SmRhSi3 (I4mm)
functional: r2SCAN meta-GGA
cell volume per atom: 17 Å³ per atom

Sr2ScTaO6 (P21/c)
functional: r2SCAN meta-GGA
K0: 165 GPa

orthorhombic MnSbS₂Cl (#62)
functional: r²SCAN+rVV10
enthalpy of formation: -0.9 eV per atom

tetragonal BiIn₉Ba₃Te₂ (#139)
functional: r²SCAN+rVV10
enthalpy of formation: -0.7 eV per atom

tetragonal TaBaKO₄ (#107)
functional: at 0 K, r²SCAN
largest linear electro-optic coefficient at constant strain: 10.85 pm/V
n³r^S in the optimum orientation: 83.9 pm/V
maximum clamped EO figure of merit n³r/εr (εr in the field direction): 4.28 pm/V

monoclinic Hf₂CaSeS₃ (#6)
functional: r²SCAN, from the optical spectrum
plasma frequency of the conduction electrons: 3.95 eV

monoclinic Bi₃Se₂S₂Cl (#12)
functional: r²SCAN+D4
calculated density: 6.73 g/cm³
E_hull (compound itself excluded from the hull): 30 meV atom⁻¹

cubic ZnCa (#221)
functional: DFT-LDA
net spin moment: 0.0 μB/atom

orthorhombic CaN₆ (#70)
functional: r2SCAN meta-GGA
high-frequency relative permittivity: 3.01
lowest optical phonon frequency: 63 cm^-1
maximum phonon frequency ω_max at Γ (with NAC): 2258 cm^-1
1/ε∞ − 1/ε_0: 0.192

orthorhombic Nb₃N₄ (#38)
functional: phonons alone in PBEsol, at 300 K
electronic mean free path ℓ at T = 300 K: 4.8 nm

CaSeO2 (P-1)
functional: optB86b-vdW
net spin moment: 0.0 μB/atom

rhombohedral MoO₃ (#160)
functional: r²SCAN+D4
cell volume per atom: 14 Å³ per atom
measured: MoO3 (Pnma): volume = 12.69 Å³/atom (diffraction)